According to DFT (PBEsol), Ag<sub>2</sub>InSn(010) surface (space group No. 11) (7.4 Å film) has an average DOS within approximately ±0.2 eV of the Fermi level of 0.406 states/eV per atom.
At the DFT (PBE) level, hexagonal-diamond germanium(10-10) surface (space group No. 194) (10.4 Å film, hydrogen-capped) shows an ionization energy of 4.18 eV.
At the r2SCAN meta-GGA level, Rb substituting for K in KCaCO3F (space group P-6m2) (1 in 4) shows an energy of substitution of 0.14 eV.
At the DFT (PBEsol) level, SnSi<sub>2</sub>CGe<sub>2</sub>(100) surface (space group No. 44) (5.4 Å film) shows a surface energy σ of 0.76 J m-2.
At the optB88-vdW level, the (010) surface of IrPtSi2 (space group Pmc21) (6.0 Å film) shows an average DOS within approximately ±0.2 eV of the Fermi level of 0.416 states/eV per atom.
When the (110) surface of GaSb (F-43m) is measured, the ionisation energy is 4.79 eV (single crystal, (110) face, 1x1 surface). At the HSE06 hybrid DFT level, the (110) surface of zinc-blende GaSb (space group F-43m) (13.2 Å film) shows an ionization energy of 4.85 eV.
According to DFT (PBEsol), NiCu<sub>5</sub>(010) surface (space group No. 65) (15.9 Å film) has a vacuum work function of 4.76 eV.
At the DFT (PBEsol) level, IrCo<sub>6</sub>(100) surface (space group No. 12) (8.2 Å film) shows a mean nearest-neighbour distance of 2.405 angstrom, a vertical distance between the film's topmost and bottommost nuclei of 7.499 angstrom and a minimum nearest-neighbour distance of 2.356 angstrom.
At the DFT (PBEsol) level, rhombohedral aluminum carbide(11-20) surface (5.0 Å film) shows a surface energy σ of 2.11 J m-2.
According to DFT-LDA, the (001) surface of LaCoAl4 (space group Pmma) (6.9 Å film) has a calculated E<sub>gap</sub> of 0.00 eV.
At the MACE-MPA-0 (machine-learned potential) level, a neutral missing O atom (v<sub>O</sub>) (site 5 of 6) in Ba<sub>2</sub>SrTi<sub>3</sub>O<sub>9</sub> (space group No. 99) (30-atom cell, from the pure elements) shows an E<sub>form</sub> of 5.21 eV.
According to r2SCAN meta-GGA, Mo-site vanadium in a sheet of molybdenum diselenide (14.3% V) has a calculated maximum gap around the Fermi energy of 1.002 eV and a calculated energy gap between occupied and unoccupied states of 0.182 eV.
At the PET-OMAD-S (machine-learned potential) level, Cd6SeS5 (space group P31m) shows a transverse elastic wave velocity in the polycrystal of 1.796 km/s and an elastic Debye temperature θ<sub>D</sub> of 205.5 K.
According to DFT-LDA, Sn<sub>2</sub>PbGe<sub>3</sub>Si<sub>4</sub> (space group No. 6) (remark: doubtful: it includes the strain energy of another functional's geometry) has a formation energy per atom of 0.19 eV/atom.
Experiment gives Al2O3 (phase not stated) a mean surface energy of 0.905 J/m² (face). At the DFT (PBEsol) level, the (100) surface of theta-Al2O3 (space group C2/m) (11.6 Å film) (remark: doubtful: it includes the strain energy of another functional's geometry) shows a surface energy σ of 0.79 J m-2.
At the DFT (PBE) level, Al<sub>4</sub>PBi<sub>2</sub>Sb(11-20) surface (space group No. 156) (4.3 Å film) shows a surface energy σ of 0.32 J m-2.
According to DFT (PBE), the (111) surface of CuAl3 (space group Pm-3m) (9.1 Å film) has a vacuum work function of 4.06 eV.
At the DFT (PBE) level, the (101) surface of tetragonal BaFe2As2 (space group I4/mmm) (11.4 Å film) (remark: doubtful) shows a surface energy σ of 1.17 J m-2.
According to r2SCAN+D4, the (11-20) surface of Al2NP (space group P3m1) (5.2 Å film) (remark: doubtful: it includes the strain energy of another functional's geometry) has a surface energy σ of 0.94 J m-2.
According to DFT (PBE), the (010) surface of Mg3Cd2O5 (space group Immm) (8.9 Å film) has an ionization energy of 5.02 eV.
According to DFT (PBE), In<sub>2</sub>GaP<sub>3</sub>(100) surface (space group No. 119) (4.1 Å film) has a calculated minimum direct energy gap of 1.499 eV.
In experiments on SiC (P63mc), the band gap is 3.02 eV (6H). At the RPBE level, 6H-silicon carbide shows a calculated maximum gap around the Fermi energy of 2.031 eV and a calculated energy gap between occupied and unoccupied states of 2.031 eV.
At the DFT (PBE) level, F substituting for O (site 2 of 4) in Ag2PdP2O7 (space group C2/c) (1 in 14) shows a calculated energy gap between occupied and unoccupied states of 0.000 eV.
As measured, ThCu2 (P6/mmm) has a = 4.387, c = 3.472 Å (diffraction). According to r2SCAN meta-GGA, ThCu<sub>2</sub> (space group No. 191) has a cell parameter a of 4.364 angstrom, a length of lattice vector c of 3.487 angstrom, a theoretical density of 10.37 g/cm^3, a mean nearest-neighbour distance of 2.701 angstrom and a minimum nearest-neighbour distance of 2.519 angstrom.
According to PBE+D3(BJ), a nanosheet of zirconium ditelluride (space group No. 164) (2 layers) has a vacuum work function of 4.88 eV.
According to DFT (PBE), Ti-site Ta (Ta<sub>Ti</sub>) in TiCrCo<sub>4</sub> (space group No. 216) (1 in 4) has an average DOS within approximately ±0.4 eV of the Fermi level of 1.479 states/eV per atom, a spin polarization ratio near the Fermi energy of -11.66 %, a M<sub>tot</sub> per cell of 26.84 μ_B and a largest local magnetic moment (spin contribution) of 2.603 μ_B.
According to PET-OMat-S (machine-learned potential), GeSi<sub>2</sub>C<sub>2</sub>Sn(010) surface (space group No. 8) (3.5 Å film) has a surface energy σ of 0.81 J m-2.
According to DFT (PBEsol), Cd2Zn3S3Se2 (space group R3m) has a direction-averaged hole mass m<sub>h</sub> (harmonic mean) of 0.374 mₑ.
At the DFT (PBEsol) level, cubic europium titanate shows an average DOS within approximately ±0.4 eV of the Fermi level of 0.766 states/eV per atom, a spin polarization ratio near the Fermi energy of 72.17 % and a largest local magnetic moment (spin contribution) of 6.491 μ_B.
According to vdW-DF-C09, Ga<sub>2</sub>NP(11-20) surface (space group No. 156) (7.0 Å film) has an electron affinity of 4.12 eV.
When VC (Fm-3m) is measured, the mean surface energy is 1.35 J/m². According to PET-OMat-S (machine-learned potential), the (001) surface of rock-salt VC (space group Fm-3m) (16.5 Å film) has a surface energy σ of 1.00 J m-2.
According to DFT (PBEsol), Cu-site Ag (Ag<sub>Cu</sub>) in Hf<sub>2</sub>AuCuSi<sub>4</sub> (space group No. 115) (1 in 4) has an average DOS within approximately ±0.4 eV of the Fermi level of 0.356 states/eV per atom.